[PBEsol] Ga2InAs3 (Pm), 44% unlike-species pairs, Pm ordering: volume = 24 Å³ per atom
[LDA] Mg2GeZnO4 (P4/mmm): volume = 10 Å³ per atom
[EAM (force field)] FeAl6 (Cmcm): volume = 17 Å³ per atom
[PBE] KSrI3 (P4/mbm): volume = 50 Å³ per atom
[SevenNet-0 (machine-learned potential)] Co3Sn2 (R-3m), +1.5% biaxial strain in the (0001) plane: volume = 16 Å³ per atom
[PBEsol] VAgSe2 (R-3m) (remark: not the ground state): volume = 19 Å³ per atom
[AM05] SnHfO4 (Cmmm), -0.8% (100) biaxial strain: volume = 12 Å³ per atom
[PET-OMAD-S (machine-learned potential)] SiO2 (Cc), -3% strain applied along the [100] axis: volume = 15 Å³ per atom [experiment: unstrained SiO2 (Cc): volume 14.74 Å³/atom (diffraction)]
[r2SCAN] In3Cu4Au (P-6m2): volume = 18 Å³ per atom
[LDA] TaBiC2 (R3m): volume = 18 Å³ per atom
[PBE] NbTa2N3 (P-62m): volume = 11 Å³ per atom
[MACE-MPA-0+D3(BJ) (machine-learned potential)] Re2AuAgO8 (I-4) (remark: doubtful: it relaxed to a cell whose proportions differ from the given one's by over 8%): volume = 15 Å³ per atom
[EAM (force field)] L10 NiFe (P4/mmm), +1.5% biaxial strain in the (100) plane: volume = 12 Å³ per atom [experiment: unstrained NiFe (P4/mmm): volume 11.49 Å³/atom (diffraction)]
[PBEsol] AlScCu2O4 (P-6m2), +3% (11-20) biaxial strain: volume = 12 Å³ per atom
[optB86b-vdW] NbAs (I41md): volume = 18 Å³ per atom [experiment: volume 17.39 Å³/atom (diffraction)]
[SevenNet-l3i5+D3(BJ) (machine-learned potential)] MgSn3Cd2O6 (P4mm), at 3 GPa: volume = 15 Å³ per atom
[PBE] CsNi2Se2 (I4/mmm): volume = 23 Å³ per atom
[WC] B1 CdTe: volume = 27 Å³ per atom [experiment: CdTe (F-43m): volume 34.01 Å³/atom (diffraction)]
[PBE] Cu3InO2 (Pmma): volume = 16 Å³ per atom
[PET-OMAD-S (machine-learned potential)] TiNbN2 (P4/mmm), -0.8% biaxial strain in the (001) plane: volume = 10 Å³ per atom
[EAM (force field)] AlCuAgPt (Pmmm), -0.8% strain applied along the [010] axis (remark: doubtful: it relaxed to a cell whose proportions differ from the given one's by over 8%): volume = 15 Å³ per atom
[RPBE+D3] In (P6/mmm): volume = 28 Å³ per atom [experiment: In (I4/mmm): volume 26.14 Å³/atom (diffraction)]
[PET-MAD-S 1.6 (machine-learned potential)] VZr4C5 (R-3m): volume = 12 Å³ per atom
[PET-MAD-S 1.6+D3(BJ) (machine-learned potential)] Ni3Y2LuSb3 (P3m1): volume = 20 Å³ per atom
[r2SCAN+rVV10] LuRh2Mn (Fm-3m): volume = 16 Å³ per atom
[SevenNet-l3i5 (machine-learned potential)] TiHfPb2O6 (Pmm2), -1% (001) biaxial strain: volume = 14 Å³ per atom
[CHGNet 0.3.0 (machine-learned potential)] Ti2CaSrO6 (I-42m): volume = 12 Å³ per atom
[PBE+D3(BJ)] InTe (C2/m): volume = 31 Å³ per atom [experiment: InTe (Fm-3m): volume 29.22 Å³/atom (diffraction)]
[MACE-MPA-0+D3(BJ) (machine-learned potential)] SiZrO4 (R-3m): volume = 10 Å³ per atom [experiment: SiZrO4 (I41/amd): volume 10.90 Å³/atom (diffraction)]
[SevenNet-l3i5 (machine-learned potential)] HfZrNbN3 (I4mm): volume = 12 Å³ per atom
[PBEsol] AlScTe2H2 (Pmm2), at a pressure of 4 GPa: volume = 16 Å³ per atom
[PET-OMat-S (machine-learned potential)] Al2GaN3 (Cm): volume = 11 Å³ per atom